Computed values

BaAlBO3F2 (P63/m) by rev-vdW-DF2 => theoretical band gap 6.38 eV [observed: BaAlBO3F2 (P-62c): optical gap = 7.52 eV (UV absorption edge)]
SrMgSi3 (I-4m2) by DFT-PBEsol (remark: without LO-TO splitting) => top zone-centre optical mode 345 1/cm
Sr3CaSn2O8 (Pm, no. 6) by DFT-r2SCAN => Ca–neighbour distance averaged over the 7 closest atoms 2.478 Å, Sr–neighbour distance averaged over the 7 closest atoms 2.565 Å
ScAuZnAl (F-43m, no. 216) by PET-OMAD-S (machine-learned potential) => formation enthalpy -0.56 eV/atom
TiNi2Si2 (I4/mmm, no. 139) by DFT-r2SCAN => formation enthalpy -0.65 eV/atom
SrRu2P2 (I4/mmm, no. 139) by SOGGA => theoretical band gap 0.00 eV
W2Nb5 (R-3m, no. 166) by DFT-PBEsol => volume 16.8 A^3/atom
Hf4N2AsTe (P-6m2) by DFT-PBEsol => B0 175 GPa
BaCaMg (I4mm), -1% biaxial strain in the (110) plane by PET-OMat-S (machine-learned potential) => volume 41.1 A^3/atom
HfNH (F-43m, no. 216) by SevenNet-0 (machine-learned potential) => softest optical mode frequency at q = 0 (negative if unstable) 273.6 1/cm
ScAlN2 (Cmmm, no. 65) by PET-OMat-S+D3(BJ) (machine-learned potential) => volume 12.8 A^3/atom
CrAlF6 (R-3, no. 148) by DFT-PBEsol => CBM effective mass 3.31 m0
PdIn2F6 (Fm-3m, no. 225) by DD-RSH-CAM => theoretical band gap 3.04 eV
Sn2Ge2SSe3 (R3m, no. 160), uniaxial [11-20] strain of -0.75% by MACE-MPA-0 (machine-learned potential) => strain energy 0.106 meV per atom, uniaxial stress (+ tensile, − compressive) -0.204 GPa
MnNi2 (C2/m, no. 12) by DFT-r2SCAN (remark: not the ground state) => average DOS within approximately ±0.2 eV of the Fermi level 0.503 states/eV per atom, DOS spin polarization near EF -38.64 %, largest on-site spin moment 3.664 Bohr magnetons
CsRbThGeS4 (P2/m, no. 10) by DFT-r2SCAN => CBM effective mass 0.73 m0
YPt4Ag (F-43m) by DFT-PBEsol => formation enthalpy -0.70 eV/atom
YHfCu (P4/nmm, no. 129) by r2SCAN+D3(BJ) => formation enthalpy -0.09 eV/atom
MgScPtRh (F-43m, no. 216) by DFT-PBEsol => formation enthalpy -0.92 eV/atom
In4AlPN4 (Imm2) by DFT-PBEsol => B0 123 GPa
Ti3Pt3Sn2Si (P3m1, no. 156) by DFT-r2SCAN (remark: without LO-TO splitting) => top zone-centre optical mode 321 1/cm
LaSe2 (Immm, no. 71), ε_biax = +2.25% in the (010) plane by DFT-r2SCAN (remark: without LO-TO splitting) => top zone-centre optical mode 287 1/cm
Ba2SiS4 (Ama2, no. 40) by PET-OMAD-S (machine-learned potential) => volume 27.5 A^3/atom
LaNi4Zn (Cmmm, no. 65), in the unit cell of LaPd4Zn by DFT-HSE06 => theoretical band gap 0.00 eV
LaYAg2 (P4/mmm, no. 123) by DFT-PBEsol => formation enthalpy -0.28 eV/atom
Mo5Cu (P4/mmm, no. 123) by DFT-PBEsol => ρ(300 K) 40.6 micro-ohm cm
PbGeSeTe (R3m, no. 160) by PET-MAD-S 1.6 (machine-learned potential) => softest optical mode frequency at q = 0 (negative if unstable) 45.81 1/cm, orientation-averaged phonon thermal conductivity at 300 K 1.270 W/mK, lattice thermal conductivity perpendicular to the c axis at 300 K 1.453 W/mK, lattice thermal conductivity κL along c at 300 K 0.903 W/mK, κl,avg (300 K, no isotope scattering) 1.277 W/mK
Mg3CdO4 (Pmmm), +1.5% uniaxial strain along [100] by vdW-DF3-opt1 => volume 10.5 A^3/atom
SnS2 (R-3m, no. 166) by optB88-vdW (remark: without LO-TO splitting) => top zone-centre optical mode 319 1/cm [observed: SnS2 (P-3m1): highest zone-centre phonon = 339 cm⁻¹ (single crystal, room-temperature far-infrared reflectivity)]
HfAlC2 (P4/mmm, no. 123) by DFT-PBEsol => Debye temperature from elastic wave velocities 541.4 K
Ag2HgCl2Br2 (C2, no. 5) by DFT-r2SCAN => minimum first-shell distance around Br 2.609 Å, d_max from Br to its first coordination shell 2.740 Å
AgIn2AsTe2 (I-4m2) by DFT-r2SCAN (remark: doubtful: the gap is so narrow that the bands may be crossed or inverted) => theoretical band gap 0.08 eV